| Compound | Symmetry | experiment | Functional | Resistivity ρ at 300 K [μΩ·cm] |
|---|---|---|---|---|
| Ba2PdPtIn4 | Amm2 | - | PBEsol + spin-orbit coupling | 29 |
| HfZrC2 | P4/mmm | - | PBEsol + spin-orbit coupling | 16 |
| Ir2MnGa | Fm-3m | - | DFT-PBEsol | 29 |
| L12 TaRh3 | - | - | DFT-r2SCAN | 8 |
| MgPt5As | P4/mmm | - | DFT-r2SCAN | 15 |
| Pd2PtAg | Cmmm | - | DFT-r2SCAN | 9 |
| Rb2Au3 | Immm | - | PBEsol + spin-orbit coupling | 17 |
| La2MgGa7 | P-4m2 | - | DFT-r2SCAN | 47 |
| Sr2Pd2In | C2/c | - | DFT-r2SCAN | 27 |
| B20 RhSn | - | - | PBEsol + spin-orbit coupling | 50 |
| SrAuSi3 | I4mm | - | DFT-r2SCAN | 23 |
| hexagonal Laves phase ZrAl2 | - | - | DFT-r2SCAN | 35 |
| B2 MgAu | Pm-3m | - | DFT-r2SCAN | 6 |
| fluorite-type PtSn2 | - | - | DFT-r2SCAN | 12 |
| CeCdTl | P63/mmc | - | DFT-PBEsol | 120 |
| Cu2AlS3 | Imm2 | - | DFT-r2SCAN | 39 |
| NiSi2 | Fm-3m | resistivity 50 μΩ cm (approximate value, silicide formed at 750 C) | DFT-r2SCAN | 12 |
| ZrPtGa | P-62c | - | PBEsol + spin-orbit coupling | 170 |
| YRhZn | Pnma | - | DFT-r2SCAN | 30 |
| LaY5In6 | Immm | - | DFT-r2SCAN | 38 |
| Pd2In3 | P-3m1 | - | DFT-r2SCAN | 9 |
| MnCoIrGe | F-43m | - | DFT-PBEsol | 18 |
| BaAuGe3 | I4mm | - | PBEsol + spin-orbit coupling | 19 |
| D03 Mn3Si | - | resistivity 160 μΩ cm (single crystal, 300 K, four-probe) | DFT-PBEsol | 40 |
| Fe5Ge | P-3m1 | - | DFT-PBEsol | 26 |
| YCo2Si2 | I4/mmm | - | DFT-r2SCAN | 12 |
| Au5Sn | R32 | - | DFT-r2SCAN | 16 |
| Sr3Ca2Al9 | R-3m | - | DFT-r2SCAN | 36 |
| HfTi3N4 | Cmmm | - | DFT-r2SCAN | 22 |
| SrLaRu2Ge2 | P4mm | - | DFT-r2SCAN | 78 |
| MgNi2Sb | Fm-3m | - | DFT-r2SCAN | 19 |
| pyrite-type SiP2 | Pa-3 | - | DFT-r2SCAN | 21 |